zinc-blende CdS (F-43m): theory against experiment

Density. Calculations give 4.72 g/cm³ with r²SCAN, 4.87 g/cm³ with HSEsol, 4.836 g/cm³ with GGA-PBEsol, 4.74 g/cm³ with r2SCANh, 4.7 g/cm³ with HSE, 4.77 g/cm³ with PBE+D3(BJ), 4.79 g/cm³ with r2SCAN+rVV10, 4.987 g/cm³ with LDA, 4.75 g/cm³ with optB86b-vdW, 4.597 g/cm³ with GGA-PBE and 4.89 g/cm³ with HSE06+D3. Experiment gives 4.82 g/cm³ (cubic) and 4.835 g/cm³ (hawleyite, X-ray density).

Electronic dielectric constant. Calculations give 5.481 with r2SCAN+D3(BJ)-ATM, 5.1 with r2SCAN with independent particles and G0W0's gap, 5.15 with HSE, 5.24 with r2SCAN shifted to the HSE06 gap, 5.5 with r2SCAN, on the structure from HSE06, 5.21 with r2SCANh, 5.488 with r2SCAN+D4 and 5.5 with r²SCAN. Measurements give 5.27 (zincblende).

Volume. Calculations give 24.81 Å³/atom with GGA-PBEsol, 26.95 Å³/atom with GAM, 25.4 Å³/atom with RPBE+D3, 25.49 Å³/atom with HSE, 26.09 Å³/atom with GGA-PBE, 25.2 Å³/atom with rSCAN, 25.39 Å³/atom with r²SCAN, 25.15 Å³/atom with SCAN, 24.61 Å³/atom with revPBE+D3, 25.09 Å³/atom with r2SCAN+D3(BJ)-ATM, 24.9 Å³/atom with AFQMC, 24.83 Å³/atom with Stillinger-Weber (force field), 25.27 Å³/atom with SevenNet-0+D3(BJ) (machine-learned potential) and 25.44 Å³/atom with PBE0. Experiment gives 24.81 Å³/atom (diffraction).